Calculated properties

When C46H54Si2 (P-1) is calculated with r2SCAN+D3(BJ) (remark: doubtful: the cell isn't fully relaxed), the computed band gap is 1.35 eV.

When Cu3 Mo2 Pt6 W1 (Cmmm) ((001) plane strained biaxially by -2%) is calculated with HISS, the computed band gap is 0.00 eV.

We ran r2SCAN+rVV10 on ordered Ga0.2Al0.8As (I-4m2) (+2% strain applied along the [110] axis) and found that its computed band gap is 1.64 eV.

We ran HSE on Fe1 Ni4 Pd2 Pt1 (Pmmm) (fixed FeCo2PtNi4 cell) and found that its computed band gap is 0.00 eV.

In experiments on V3Al (phase not stated), the band gap is 0 eV (a metal, no gap). When V3Al (P63/mmc) is calculated with vdW-DF-cx, the computed band gap is 0.00 eV.

As measured, In0.4Ga0.6P (alloy, F-43m) has an optical gap of 1.85 eV (continuous film 3-3.5 nm thick on GaP(111), made by In ion implantation and annealing, optical absorption edge extrapolation). We ran HSE on ordered In0.4Ga0.6P (Cm) (-2.4% strain applied along the [010] axis) (remark: doubtful: the k-mesh, or the interpolation on it, may be too coarse) and found that its computed band gap is 1.98 eV.

When Co4 Fe3 Ni1 (P-4m2) (external pressure of 3 GPa) is calculated with MS-PBEl, the computed band gap is 0.00 eV.

We ran HSE on silver dichromate (C2/m) and found that its computed band gap is 1.75 eV.

We ran DFT-LDA on AlBrI2 (P-1) (at 8 GPa) and found that its computed band gap is 0.65 eV.

When CH3Cl3Sn (Pnma) is calculated with HSE06+D3(BJ), the computed band gap is 5.11 eV.

When ordered Cd0.8Hg0.2Se0.4Te0.6 (R3m) (+1.2% strain applied along the [11-20] axis) is calculated with GGA-PBEsol, the computed band gap is 0.00 eV.

When CuRh5Al9 (R3) is calculated with HSE, the computed band gap is 0.00 eV.

When Au4Li4Ge (I4/mmm) is calculated with HSE, the computed band gap is 0.00 eV.

We ran r²SCAN on Cu1 F6 V1 (R-3) and found that its computed band gap is 0.35 eV.

When Bi1 Ge1 Sb1 Se4 (Pm) (Pm configuration, 56% heteroatomic pairs) is calculated with sX-LDA, the computed band gap is 0.33 eV.

When Ag3 Al4 Cu6 Rh3 (Cm) is calculated with HSE, the computed band gap is 0.00 eV.

When Ba3 Cl2 O5 Tb2 (I4/mmm) ((110) plane strained biaxially by -1.2%) is calculated with GGA-PBEsol, the computed band gap is 0.17 eV.

When Ag1 F4 Y1 (P4/mmm) is calculated with RS-DDH, the computed band gap is 6.56 eV.

We ran optPBE-vdW on Cu11 Ir1 (C2/m) and found that its computed band gap is 0.00 eV.

We ran HSE on Be4 Se5 Zn1 (I-4m2) and found that its computed band gap is 3.42 eV.

In the lab, Bi2GeO5 (orthorhombic, Cmc21) shows an optical gap of 3.35 eV (powder, nanostructure, from absorption edge near 370 nm, nanosheet microflowers, UV-vis diffuse reflectance). When Bi2GeO5 (Cmc21) (-2.4% uniaxial strain along [010]) is calculated with DFT-LDA, the computed band gap is 2.45 eV.

When Cd4Hg6TeS3Se6 (Pm) is calculated with B1WC (remark: doubtful), the computed band gap is 0.15 eV.

When Al2 La1 O6 Sc1 (Imm2) is calculated with vdW-DF, the computed band gap is 3.69 eV.

When C6H6N2O2 (Pna2_1) (external pressure of 4 GPa) is calculated with DSH, the computed band gap is 5.20 eV.

We ran HSE06+D3 on Br1 C1 N1 (Pmmn) and found that its computed band gap is 6.50 eV.

When ordered ZnS0.2Te0.8 (I-4) is calculated with evGW0@r2SCAN, the computed band gap is 2.58 eV.

When SrS2 (C2/c) is measured, the band gap is 2.47 eV (nanostructure, diffuse reflectance). When strontium disulfide (Pnma) is calculated with HSE, the computed band gap is 1.86 eV.

We ran B3LYP on ordered Ge0.875Si0.125 (P-4m2) (remark: doubtful: the k-mesh, or the interpolation on it, may be too coarse) and found that its computed band gap is 1.30 eV.

When Ge1 N1 Sc6 Sn1 (F-43m) is calculated with GGA-PBEsol, the computed band gap is 0.00 eV.

When C4HN5 (P2_1/c) (under uniaxial strain of +1.5% in the [100] direction, other dimensions fixed) is calculated with GW (G0W0@PBEsol), the computed band gap is 6.69 eV.

We ran HSE on L21 Co2FeAl ((110) plane strained biaxially by +2.4%) and found that its computed band gap is 0.00 eV.

We ran r²SCAN on ordered Hg0.5Mg0.5S0.75Te0.25 (Cm) and found that its computed band gap is 0.60 eV.